Simulation summary

According to WC, ZrPtSi$_4$ [Amm2] (under 3 GPa pressure) has an electronic density of states near the Fermi level (within about 0.2 eV) of 0.461 states/eV per atom.
According to SCAN, Sr$_2$ZrPbO$_6$ [P4mm] (remark: doubtful: it includes the strain energy of another functional's geometry) has an energy per atom referenced to the Amm2 structure of -0.63 meV per atom.
According to PBE+D3(BJ), iron diselenide [P$\bar{3}$m1] (remark: not the ground state) has an electronic density of states near the Fermi level (within about 0.2 eV) of 0.993 states/eV per atom, an average electron speed at the Fermi level of 1.954 10⁵ m/s, a spin polarisation near the Fermi level of -59.11 %, a largest single-site spin moment (m$_{max}$) of 1.405 Bohr magnetons and an energy per atom referenced to the Pnnm structure of 174.5 meV per atom.
At the PBE+rVV10L level, an ultrathin sheet of W$_2$MoS$_6$ (uniaxial strain ε$_{xx}$ = +4.8%, x ∥ shortest lattice vector) shows a calculated direct gap E$_g$,dir of 1.616 eV.
At the SCAN level, an ultrathin sheet of lead diiodide shows a conduction band minimum below the vacuum level of 3.73 eV.
According to LDA, Ga$_2$Al$_2$AsSb$_3$ [R3m] has a mean atomic volume of 26.6 Å³/atom.
According to SCAN, SnZn$_2$SeTe$_2$ [Cm] (remark: doubtful: it includes the strain energy of another functional's geometry) has a formation energy from the elements of -0.33 eV atom⁻¹.
At the PBEsol level, IrPtAl2 [P4/mmm] (+2% biaxial strain in the (001) plane) shows an electronic density of states near the Fermi level (within about 0.2 eV) of 0.273 states/eV per atom and an average electron speed at the Fermi level of 7.496 10⁵ m/s.
According to HSE06, an ultrathin sheet of Hf$_3$S$_5$Se (strained +1.5% along both in-plane axes) has a calculated energy band gap of 2.06 eV.
At the PBEsol level, a sheet of NbWSe4 shows a calculated energy band gap of 0.00 eV.
According to PBE, VW$_4$Si$_{10}$ [I4/mmm] (under 4 GPa pressure) has a lattice parameter a of 3.189 Å, a unit-cell edge length c of 39.08 Å, a calculated density of 8.918 g cm⁻³, an average nearest-neighbour interatomic distance of 2.569 Å, a smallest first-neighbour distance of tungsten of 2.594 Å and a longest center-to-vertex distance in the W coordination polyhedron of 2.653 Å.
At the MACE-MPA-0 (machine-learned potential) level, elemental erbium [Fm$\bar{3}$m] (uniaxial strain ∥ [001]: +1.6%) shows a mean atomic volume of 30.8 Å³/atom. Experiment gives unstrained Er (P63/mmc) a volume of 30.64 Å³/atom (diffraction).
According to revPBE, Ga6P5As [P-4m2] (+0.5% uniaxial strain along [100]) has an electron effective mass of 0.32 m₀.
At the r2SCAN level, AgTi2MnF10 [Fddd] shows a net magnetization of 0.29 μ_B/atom.
At the SevenNet-l3i5 (machine-learned potential) level, CoPtNi$_6$ [P4/mmm] shows a bulk modulus K of 233 GPa.
At the PBE+D3(BJ) level, ordered Zr$_{0.5}$Ti$_{0.5}$Se$_2$ [P$\bar{3}$m1] (cell parameters taken from ZrTiS$_4$) shows an electronic density of states near the Fermi level (within about 0.2 eV) of 0.253 states/eV per atom.